First-principles data

KCeO2 (R-3m, no. 166)
functional: r2SCAN
volume per atom: 17.9 Å³ per atom

double perovskite barium magnesium tungstate (Fm-3m, no. 225), start: r²SCAN
functional: GW (G₀W₀@r2SCAN)
theoretical E_gap: 4.77 eV

K4CuAlTe4 (I222, no. 23)
functional: r2SCAN+rVV10
ρ: 3.66 g/cc
ΔE vs. competing phases: 12 meV/atom
cohesive energy Ec: 3.13 eV/atom

RhPtAs (Pnma)
functional: r2SCAN
volume per atom: 15.6 Å³ per atom

ZnIn2S4 (P-3m1)
functional: r2SCAN+rVV10
E_form: -0.73 eV/atom

V12O29(O2) (Pm, no. 6)
functional: r2SCAN+U
theoretical E_gap: 1.49 eV

thorium digermanide (I4_1/amd, no. 141)
functional: r2SCAN
volume per atom: 22.9 Å³ per atom

monoclinic double perovskite Sr2SmNbO6
functional: r2SCAN
remark: 4f levels left out
theoretical minimum direct band gap: 3.86 eV

Rb2CuFeF6 (I4/mmm, no. 139)
functional: r2SCAN+U
E_form: -2.59 eV/atom

KPt4As2 (Amm2, no. 38)
functional: r2SCAN
ρ: 10.26 g/cc
ΔE vs. competing phases: 54 meV/atom
cohesive energy Ec: 4.58 eV/atom
D(EF): 0.33 per eV per atom

CsRbGeF6 (P312, no. 149)
functional: HSE06
E_form: -2.84 eV/atom

Cs4NiO5 (Cm, no. 8)
functional: r2SCAN+U
volume per atom: 25.2 Å³ per atom

cubic perovskite rubidium calcium bromide
functional: HSE06
theoretical minimum direct band gap: 5.63 eV

Li3BaMg (C2)
functional: r2SCAN
ρ: 2.00 g/cc
ΔE vs. competing phases: 21 meV/atom
cohesive energy Ec: 1.70 eV/atom
D(EF): 0.59 per eV per atom

RhBC4N4 (Cmcm)
functional: a learned potential, which relaxed it where DFT didn't
MLIP equilibrium volume V0: 13.13 Å³ per atom
ML-potential formation energy at its own relaxed geometry: 0.232 eV/atom
distance to the convex hull for the structure optimised solely with a machine-learnt potential: 512 meV/atom

molybdenum trichloride (R32, no. 155)
functional: r2SCAN+U+rVV10
volume per atom: 23.7 Å³ per atom
measured: MoCl3 (C2/c): volume 22.32 Å³/atom (diffraction)

Cs4AuSb (I4_1/amd, no. 141)
functional: PBE
E_form: -0.36 eV/atom

KHg5Br11 (C2/m, no. 12)
functional: r2SCAN+D3
volume per atom: 31.8 Å³ per atom

Y2CuO2Se2 (P-4m2)
functional: PBE
theoretical E_gap: 0.00 eV

sodium peroxide (P-62m, no. 189)
functional: r2SCANh
E_form: -1.19 eV/atom
measured: formation enthalpy -1.33 eV/atom (hexagonal, 298 K)

gadolinium bismuthide (Fm-3m, no. 225)
functional: r2SCAN
volume per atom: 32.5 Å³ per atom

NbBeSi (P4/nmm)
functional: r2SCAN
E_form: -0.39 eV/atom

strontium iron tungstate (P2_1, no. 4)
functional: r2SCAN+U
E_form: -2.62 eV/atom

RbK2GdV2O8 (P-3m1)
functional: r2SCAN
max. atomic moment: 6.85 Bohr magnetons
saturation magnetic polarisation Js: 0.34 T
ferromagnetic stabilization energy relative to the lowest competing magnetic order: 0.0 meV per magnetic atom